DFT results

Tl2PbBr6 (Fm-3m) | HSEsol | computed smallest direct gap: 0.93 eV | computed SOC-corrected band gap: 0.86 eV | density: 6.30 g/cm3 | energy above the lowest-energy combination of other phases: 122 meV per atom
CoTeBr (C2/m, no. 12) | HSE06 | computed smallest direct gap: 1.80 eV
LiTl2F3 (Cmcm, no. 63) | HSEsol | computed smallest direct gap: 3.78 eV | density: 8.10 g/cm3 | energy above the lowest-energy combination of other phases: 107 meV per atom
Pb2GaTaO6 (Fm-3m) | HSE06 | computed smallest direct gap: 3.81 eV
Mo2TcO8 (C2/m) | HSE06+D3 | computed smallest direct gap: 2.56 eV | density: 4.61 g/cm3
Sr2ScUO6 (Fm-3m, no. 225) | r²SCAN | computed smallest direct gap: 1.97 eV
SCl4 (I-43m, no. 217) | r²SCAN | computed smallest direct gap: 2.94 eV
KLi2NbO4 (Ama2, no. 40) | HSE06 | computed smallest direct gap: 6.15 eV
CaMg2Bi2 (P-3m1, no. 164) | PBE | computed smallest direct gap: 0.44 eV
Ra2SrTe6 (I422) | HSE06 | computed smallest direct gap: 1.89 eV
YAlF6 (R-3) | HSE06 | computed smallest direct gap: 9.87 eV
CuCoF6 (P312) | HSE06 | computed smallest direct gap: 3.37 eV | density: 4.47 g/cm3
Lu3CuSiS7 (P63, no. 173) | PBEsol | computed smallest direct gap: 1.97 eV
Tl2Hg3Te2Se2 (C2/c) | r²SCAN | computed smallest direct gap: 1.41 eV
Li5CuS3 (P3m1) | HSE06 | computed smallest direct gap: 3.31 eV
NaLu2HF6 (P3, no. 143) | HSE06 | computed smallest direct gap: 5.93 eV | density: 6.68 g/cm3 | energy above the lowest-energy combination of other phases: 22 meV per atom
NaSiO2(OH) (P1, no. 1) | r2SCAN+rVV10 | computed smallest direct gap: 5.36 eV
CaPt(OH)6 (P-31c) | r2SCAN+rVV10 | computed smallest direct gap: 2.89 eV
NaReO3 (P-1, no. 2) | r²SCAN | computed smallest direct gap: 0.73 eV
LiTl2Cl3 (Cmcm, no. 63) | HSE06 | computed smallest direct gap: 3.79 eV
rhombohedral Cr2S3 (R-3) | r²SCAN | computed smallest direct gap: 0.87 eV [lab value: band gap = 0.98 eV (powder, UV-Vis absorption)]
CuCN (R3m, no. 160) | HSE06 | computed smallest direct gap: 4.82 eV | density: 2.15 g/cm3 [lab value: CuCN (phase not stated): density = 2.91 g/cm³]
Tl2CdSiS4 (I-42m, no. 121) | HSE06 | computed smallest direct gap: 1.64 eV | computed SOC-corrected band gap: 1.39 eV
CdHfF6 (Fm-3m, no. 225) | HSE06 | computed smallest direct gap: 8.34 eV | density: 4.42 g/cm3 | energy above the lowest-energy combination of other phases: -45 meV per atom